First-principles data

Crystal	Symmetry	System	lab value	Functional	Remark	Result
ordered Sn0.75Ge0.25O2	Immm	-	-	rigid-ion Morse (force field)	-	V/N 11.3 Å³ per atom
CsAuICl2	Fmmm	-	-	MACE-MPA-0 (machine-learned potential)	-	highest zone-center phonon frequency of the computed cell 315.7 cm⁻¹
YScAl4N6	Cm	substitutional S on the N site (next to 3 Al and 1 Sc), 1/18 substitution	-	DFT-r2SCAN	-	unit cell dimension a 5.759 Å; cell length b 10.04 Å; c-axis lattice parameter 5.130 Å; average bond length at the dopant site (4 nearest neighbors) 2.322 Å; per-atom volume change ΔV/V_0 3.198 %
ZnPbNP	P3m1	-	-	SevenNet-l3i5 (machine-learned potential)	-	ΔH_f 0.33 eV atom⁻¹
cinnabar-type CdTe	P3221	(10-10) surface, 5.3 Å film	CdTe (F-43m): electron affinity = 4.28 eV (p-type)	DFT-PBE	-	electron affinity (EA) 4.15 eV
ordered W0.6Mo0.4	Fmmm	-	-	DFT-r2SCAN	-	N(E) within ~0.2 eV of E_F 0.471 states/eV per atom
YSc2InN4	I4/mmm	(100) surface, 4.6 Å film	-	HSEsol	-	computed minimum direct band gap 2.139 eV
magnesium nitride chloride (Mg2NCl)	R-3m	-	a = 3.299, c = 17.857 Å (powder X-ray diffraction)	DFT-PBEsol	-	unit cell dimension a 3.286 Å; c-axis lattice parameter 17.78 Å
ordered Ni2Ge0.5Si0.5	Pmn21	-	-	DFT-PBEsol	-	V/N 11.1 Å³ per atom
strontium dichloride (SrCl2)	Pnnm	(010) facet, film 6.6 angstroms in thickness	-	DFT-PBEsol	-	ionization potential 7.54 eV
eta-AuSn4	Ccce	(010) facet, film 11.8 angstroms in thickness	-	vdW-DF	doubtful	N(E) within ~0.2 eV of E_F 0.624 states/eV per atom
InAlSe3	R3c	(11-20) facet, film 10.0 angstroms in thickness	-	HSE06@PBE	-	computed E_gap 1.64 eV